Compound & Space group & System & Method & Remark & Cell volume per atom [Å³ per atom] & experimental value \\
\hline
ZnSn$_{2}$CdO$_{4}$ & P4mm, #99 & - & PBE+D3(BJ) & - & 17 & - \\
WRbN$_{2}$F & P4/mmm, #123 & - & PBE & - & 14 & - \\
PdCoPtMn & P4mm, #99 & - & PBEsol & not the ground state & 14 & - \\
LaBN$_{2}$ & P$\bar{1}$, #2 & under biaxial strain of +1.5% in the (010) plane & MACE-MPA-0 (machine-learned potential) & - & 13 & unstrained LaBN2 (P-1): volume = 12.64 Å³/atom (diffraction) \\
Sn2TiTaO6 & Pmm2 & - & SevenNet-l3i5 (machine-learned potential) & - & 13 & - \\
Cd$_{3}$S$_{2}$Se & I4/mmm, #139 & - & PBEsol & - & 20 & - \\
SnMgO$_{2}$ & P2$_{1}$/m, #11 & - & PBEsol & - & 16 & - \\
InScO3 & P63/mmc & - & PBE & - & 13 & - \\
TiTaSnS6 & P3m1 & at 4 GPa & PBE+D3(BJ) & - & 18 & - \\
TiAs & Fm-3m & - & PET-OMat-S (machine-learned potential) & - & 18 & - \\
Sn2Ge2SSe3 & R-3m & +2.4% biaxial strain in the (0001) plane & PBEsol & - & 24 & - \\
Al$_{2}$ZnGeN$_{4}$ & Pm, #6 & - & PET-OMat-S (machine-learned potential) & - & 11 & - \\
Mo$_{2}$W$_{3}$ & Fmmm, #69 & - & EAM (force field) & - & 16 & - \\
hexagonal CdCsBr$_{3}$ & - & uniaxial strain ε = +1% along [0001] & PBE+D3(BJ) & - & 35 & unstrained CdCsBr3 (P63mc): volume = 34.87 Å³/atom (293 K, diffraction) \\
Hg$_{2}$Cd$_{2}$S$_{3}$Se & P3m1, #156 & under biaxial strain of -2% in the (10$\bar{1}$0) plane & PET-OMat-S (machine-learned potential) & - & 27 & - \\
InAl2P2As & P3m1 & - & revPBE+D3(BJ) & - & 22 & - \\
ZrHfPb$_{2}$O$_{6}$ & Amm2, #38 & under an applied pressure of 12 GPa & PBE & - & 14 & - \\
cubic TiSrO$_{3}$ & Pm$\bar{3}$m, #221 & - & PET-OMAD-S (machine-learned potential) & - & 12 & volume = 11.85 Å³/atom (diffraction) \\
fluorite-type CoSi$_{2}$ & - & under biaxial strain of +1% in the (001) plane & PW91 & - & 13 & unstrained CoSi2 (Fm-3m): volume = 12.87 Å³/atom (diffraction) \\
C & R$\bar{3}$m, #166 & under biaxial strain of +1.6% in the (0001) plane & rev-vdW-DF2 & - & 9 & unstrained C (Fd-3m): volume = 5.67 Å³/atom (diffraction) \\
NiCoSi$_{4}$ & P4/mmm, #123 & uniaxial strain ε = +1.5% along [100] & GFN1-xTB (tight binding) & - & 14 & - \\
SiSn & C222, #21 & - & r2SCAN & - & 22 & - \\
Mn$_{2}$LuCsO$_{6}$ & P$\bar{6}$m2, #187 & - & PBE & - & 13 & - \\
PbGeSi$_{4}$N$_{8}$ & F$\bar{4}$3m, #216 & - & PBE & - & 10 & - \\
Si$_{4}$Ge$_{3}$C & P$\bar{4}$3m, #215 & - & SevenNet-0 (machine-learned potential) & - & 18 & - \\
pyrite-type RuTe$_{2}$ & - & - & AM05 & - & 22 & volume = 21.75 Å³/atom (diffraction) \\
CdCa$_{6}$Sr & P4/mmm, #123 & under biaxial strain of -0.8% in the (001) plane & PBEsol & - & 37 & - \\
MoWN$_{2}$ & P$\bar{3}$m1, #164 & uniaxial strain ε = +1.5% along [1$\bar{1}$00] & PET-OMAD-S (machine-learned potential) & - & 10 & - \\
NiCoGeSi & Pmm2, #25 & - & SCAN & - & 12 & - \\
ZrSi$_{3}$O$_{8}$ & P2/m, #10 & - & MACE-MPA-0 (machine-learned potential) & - & 9 & - \\
SiGe & Cm, #8 & uniaxial strain ε = +0.8% along [010] & GFN1-xTB (tight binding) & - & 23 & - \\
AlInCu$_{2}$O$_{4}$ & C2/m, #12 & uniaxial strain ε = -0.5% along [100] & PBEsol & - & 12 & - \\